{"compound": "NbCuO3", "space_group": "R-3c", "system": "-3.6% uniaxial strain along [1-100], other dimensions held", "method": "DFT-LDA", "energy relative to the unstrained cell [meV/atom]": 17.35, "uniaxial stress, positive in tension [GPa]": -14.13}
{"compound": "Sn2TiS5Se", "space_group": "P3m1", "system": "+0.75% uniaxial strain along [0001]", "method": "MACE-MPA-0+D3(BJ) (machine-learned potential)", "volume [Å³ per atom]": 21.9}
{"compound": "orthorhombic ZnGeN2", "space_group": "Pna21", "system": "+1.2% biaxial strain in the (010) plane", "method": "GGA-PBE", "calculated smallest direct gap [eV]": 1.558, "experimental value": "unstrained ZnGeN2 (Pna21): band gap = 3.3 eV (approximate value)"}
{"compound": "ordered InTe0.25Se0.25S0.5", "space_group": "P3m1", "method": "PET-OMat-S+D3(BJ) (machine-learned potential)", "shear modulus (Hill average) [GPa]": 14.73, "Young's modulus (Hill average) [GPa]": 37.64, "elastic constant C11 [GPa]": 61.91, "elastic constant C12 [GPa]": 23.28, "elastic constant C13 [GPa]": 14.34, "elastic constant C33 [GPa]": 37.07}
{"compound": "HgZnS2", "space_group": "P-3m1", "method": "PET-OMAD-S+D3(BJ) (machine-learned potential)", "lowest optical phonon at the zone centre (negative if imaginary) [cm⁻¹]": -89.84}
{"compound": "Ge9Si", "space_group": "R3m", "method": "GGA-PBE", "remark": "without LO-TO splitting", "highest zone-center phonon [cm⁻¹]": 372}
{"compound": "1T-MnLi2O2", "method": "revTPSS", "remark": "doubtful: it includes the strain energy of another functional's geometry", "formation energy [eV per atom]": -1.64}
{"compound": "TiWAl2", "space_group": "Cmmm", "method": "EAM (force field)", "bulk modulus [GPa]": 117}
{"compound": "ordered In0.75Ga0.25Sb0.5As0.5", "space_group": "P-4m2", "method": "r²SCAN", "remark": "doubtful", "elastic constant C44 [GPa]": 33.04, "Poisson's ratio (Hill average)": 0.307, "Vickers hardness (empirical estimate) [GPa]": 3.459, "longitudinal speed of sound in a polycrystal [km/s]": 3.854, "transverse speed of sound in a polycrystal [km/s]": 2.033, "elastic Debye temperature [K]": 217.2}
{"compound": "FeSiAs", "space_group": "F-43m", "method": "r²SCAN", "density of states within about 0.2 eV of the Fermi level [states/eV per atom]": 0.635, "mean Fermi velocity [10⁵ m/s]": 4.189}
{"compound": "CoPr2SrO5", "space_group": "I4/mcm", "method": "PBE+U", "volume [Å³ per atom]": 14.8}
{"compound": "AlTiY2O6", "space_group": "P4/mmm", "method": "GGA-PBEsol", "density of states within about 0.2 eV of the Fermi level [states/eV per atom]": 0.360, "spin polarisation near the Fermi level [%]": 32.37, "largest spin moment on one atom [μB]": 0.326}
{"compound": "ZrSrO3", "space_group": "P4mm", "system": "at 9 GPa", "method": "GGA-PBEsol", "calculated band gap [eV]": 3.38}
{"compound": "Pb2ScTaS6", "space_group": "Pmna", "method": "GGA-PBE", "formation energy [eV per atom]": -0.94}
{"compound": "Ni2PdPtGe4", "space_group": "Pm", "method": "WC", "remark": "doubtful: it includes the strain energy of another functional's geometry", "formation energy [eV per atom]": -0.41}
{"compound": "MnCl2", "space_group": "C2/m", "system": "+4.5% shear strain between [010] and [100]", "method": "DFT-LDA", "remark": "doubtful", "hole mass (harmonic mean over directions) [m_e]": 1.814}
{"compound": "HgPNI2", "space_group": "Amm2", "method": "r²SCAN", "calculated smallest direct gap [eV]": 1.488}
{"compound": "w-BN", "space_group": "P63mc", "system": "-1.6% uniaxial strain along [11-20]", "method": "GFN1-xTB (tight binding)", "volume [Å³ per atom]": 5.8, "experimental value": "unstrained BN (F-43m): volume = 5.91 Å³/atom (diffraction)"}
{"compound": "MgPbSeTe", "space_group": "R3m", "system": "on the lattice of PbCdSeTe", "method": "GGA-PBEsol", "remark": "without LO-TO splitting", "highest zone-center phonon [cm⁻¹]": 192}
{"compound": "Co2SiGe", "space_group": "Pmc21", "system": "-0.8% uniaxial strain along [100]", "method": "GGA-PBEsol", "density of states within about 0.2 eV of the Fermi level [states/eV per atom]": 0.689}
{"compound": "ordered PbZr0.5Ti0.5S3", "space_group": "Amm2", "method": "PET-OMat-S (machine-learned potential)", "remark": "without LO-TO splitting", "highest zone-center phonon [cm⁻¹]": 383}
{"compound": "ordered Ge0.75Si0.25", "space_group": "Cm", "method": "GGA-PBE", "shortest distance from Si to its first shell of neighbours [Å]": 2.383, "longest distance from Si to its first shell of neighbours [Å]": 2.442}
{"compound": "orthorhombic ZnSb", "space_group": "Pbca", "system": "at 8 GPa", "method": "DFT-LDA", "remark": "doubtful: the gap is so narrow that the bands may be crossed or inverted", "calculated smallest direct gap [eV]": 0.764}
{"compound": "ScBi2SbTe6", "space_group": "R3m", "method": "PET-MAD-S 1.6+D3(BJ) (machine-learned potential)", "volume [Å³ per atom]": 33.0}
{"compound": "Cr3C2N", "space_group": "P-62m", "system": "+1.6% biaxial strain in the (0001) plane", "method": "GGA-PBE", "remark": "doubtful", "calculated band gap [eV]": 0.00}
{"compound": "NiCo2Fe", "space_group": "P4mm", "method": "DFT-LDA", "density of states within about 0.2 eV of the Fermi level [states/eV per atom]": 0.941, "mean Fermi velocity [10⁵ m/s]": 3.092, "spin polarisation near the Fermi level [%]": -50.40, "largest spin moment on one atom [μB]": 2.501}
{"compound": "ordered In0.5Al0.5Sb", "space_group": "R3m", "method": "GGA-PBE", "density [g/cm³]": 4.834, "mean distance to the nearest neighbour [Å]": 2.735, "lattice constant a [Å]": 4.538, "lattice constant c [Å]": 22.26, "mean distance from the Al site to its 4 nearest neighbours [Å]": 2.732}
{"compound": "Cd4S2SeTe", "space_group": "Cm", "system": "+3% uniaxial strain along [010]", "method": "GGA-PBEsol", "longest distance from Cd to its first shell of neighbours [Å]": 2.775, "mean transverse strain [%]": -1.127}
{"compound": "A-type La2O3", "method": "MACE-MPA-0 (machine-learned potential)", "elastic constant C44 [GPa]": 55.60}
{"compound": "NiPtSi", "space_group": "I-4m2", "method": "rSCAN", "calculated band gap [eV]": 0.00, "experimental value": "NiPtSi (P-62m): band gap = 0 eV (metallic, no gap)"}
{"compound": "rock-salt ZnO", "space_group": "Fm-3m", "method": "MACE-MPA-0 (machine-learned potential)", "bulk modulus [GPa]": 183, "experimental value": "bulk modulus = 194 GPa (powder, 300 K, high-pressure X-ray diffraction)"}
{"compound": "cubic SbRb3", "method": "GGA-PBE", "calculated smallest direct gap [eV]": 0.541, "experimental value": "band gap = 1.0 eV (β)"}